Simulation summary

| Formula | Symmetry | Method | Optical dielectric constant calculated with r2SCAN | expt. |
|---|---|---|---|---|
| YCuSe2 | #156 | r2SCAN | 8.57 | - |
| K2Tl4(CO3)3 | Cm | r2SCAN | 3.27 | - |
| magnesium orthotitanate | #91 | r2SCAN | 3.79 | - |
| cubic perovskite CsCdF3 | Pm-3m | r2SCAN | 2.53 | - |
| Ba2LuPaO6 | #225 | r2SCAN | 4.13 | - |
| KLaTi2O6 | I-42m | r2SCAN | 5.96 | - |
| Li2CaSiO4 | I-42m | r2SCAN | 2.89 | - |
| Be2BO2(BO3) | #46 | r2SCAN | 2.70 | - |
| cubic tungsten trioxide | - | r2SCAN | 7.85 | WO3 (P21/c): electronic permittivity = 5 (300 K) |
| BeSiO3 | #20 | r2SCAN | 2.77 | - |
| Y2Te4O11 | #15 | r2SCAN | 4.38 | - |
| Be(BF4)2 | C2 | r2SCAN | 1.67 | - |
| NaSi | P-43n | r2SCAN | 7.92 | - |
| La2TiO5 | Pnma | r2SCAN | 4.24 | - |
| Cs2PoI6 | Fm-3m | r2SCAN | 4.85 | - |
| Ba2Cd(BO3)2 | #166 | r2SCAN | 3.41 | - |
| sodium lanthanum sulfide | #166 | r2SCAN | 4.80 | - |
| cubic lithium bismuthide | - | r2SCAN | 10.60 | - |
| SrAgSb | #194 | r2SCAN | 12.90 | - |
| CuAlSnSe4 | #16 | r2SCAN | 8.57 | - |
| Na2LiScO2(N3)2 | #12 | r2SCAN | 2.94 | - |
| TlAlSi2Te6 | #1 | r2SCAN | 8.33 | - |
| Rh2O3 | Fddd | r2SCAN | 12.79 | - |
| Tl3SbS3 | #160 | r2SCAN | 10.38 | - |
| β-platinum dioxide | - | r2SCAN | 12.94 | - |
| Ac2SeF4 | #166 | r2SCAN | 3.72 | - |
| potassium bisulfate | #1 | r2SCAN | 2.25 | - |
| Na2CoH5 | #123 | r2SCAN | 3.33 | - |
| Be4OF6 | C2 | r2SCAN | 1.99 | - |
| orthorhombic germanium monosulfide | - | r2SCAN | 9.36 | electronic permittivity = 14.8 (along c) |
| Rb2Cd2O3 | #14 | r2SCAN | 4.25 | - |
| CaSiO2(OH)2 | #9 | r2SCAN | 2.78 | - |